Calculations on the neutral aluminum vacancy (site 1 of 5) in GaAl₅N₆ (space group P3m1, #156) (vs. pure elements, 48 atoms/cell) with PET-OMat-S+D3(BJ) (machine-learned potential) yield an energy of formation of 9.01 eV.
With r2SCAN, we obtain for SrTa₄O₁₁ (space group P6₃22, #182) a unit cell dimension a of 6.263 angstrom and a lattice parameter c of 12.36 angstrom. Experiment gives it a = 6.254, c = 12.332 Å (295 K, diffraction).
Calculations on the (100) surface of RhPd3 (space group I4/mmm) (5.8 Å film) with HSE06 yield a calculated band-gap energy of 0.00 eV.
Calculations on the neutral bromine vacancy (site 2 of 2) in Tl₂PdClBr₃ (space group Amm2, #38) (supercell size: 28 atoms) with SCAN yield a total spin moment m_s of the cell of 1 μB and a maximum atom-resolved spin moment of 0.686 μB.